Simulation summary

Sn₂Ge₂SeTe₃ (Cm); r2SCAN; unit-cell edge length a 14.39 angstrom; lattice parameter b 4.276 angstrom; c-axis lattice parameter 7.841 angstrom; density 5.956 g cm⁻³; nearest-neighbor distance averaged over all atoms 2.828 angstrom; conventional-cell β 102.5 °
ordered Hf₀.₅Ti₀.₅O₂ (I-4m2), (001) plane strained biaxially by -1.6%; MACE-MPA-0 (machine-learned potential); V/N 13 Å³/atom
AgCuNiSn (Pmm2), +3% [001] uniaxial strain, lateral dimensions fixed; PET-OMat-S (machine-learned potential); E_strain 5.136 meV atom⁻¹; applied uniaxial stress (σ > 0 for tension) 3.355 GPa
In₃AlGaSb₅ (Cm); PBEsol; average of the 4 shortest interatomic distances from the Sb site 2.757 angstrom
ordered Sn₀.₁₂₅Ge₀.₇₅Si₀.₁₂₅ (P3m1); LDA (remark: doubtful: it includes the strain energy of another functional's geometry); ΔH_f 0.1 eV/atom
PbSi2Ge3 (Cm), +0.75% biaxial strain in the (100) plane; PBEsol; V/N 24 Å³/atom
bismuth scandium oxide (BiScO₃) (P4mm); rev-vdW-DF2; density 6.918 g cm⁻³; nearest-neighbor distance averaged over all atoms 2.068 angstrom; unit-cell edge length a 3.837 angstrom; c-axis lattice parameter 4.922 angstrom; average of the 5 shortest interatomic distances from the Sc site 2.038 angstrom
ordered W₀.₅Mo₀.₅S₂ (P-6m2), [11-20] axis strained uniaxially by +1.2%; GW (G0W0 from PBE); computed energy gap 1.1 eV; vs experimental value: unstrained W0.5Mo0.5S2 (alloy, P63/mmc): band gap = 1.4 eV (photoluminescence at ambient conditions)
Cs2TaNbO6 (Fm-3m); r2SCAN; CBM effective mass 0.43 m0
Sb₂SSeTe (R3m); revPBE+D3(BJ); computed minimum direct band gap 0.584 eV
magnesium metatitanate (MgTiO₃) (C2/m); MACE-MPA-0+D3(BJ) (machine-learned potential); V/N 11 Å³/atom; vs experimental value: MgTiO3 (R-3): volume = 10.26 Å³/atom (diffraction)
BeZnO₂ (P3m1), [1-100] axis strained uniaxially by -0.5%; GW (G0W0 from PBE); computed energy gap 4.0 eV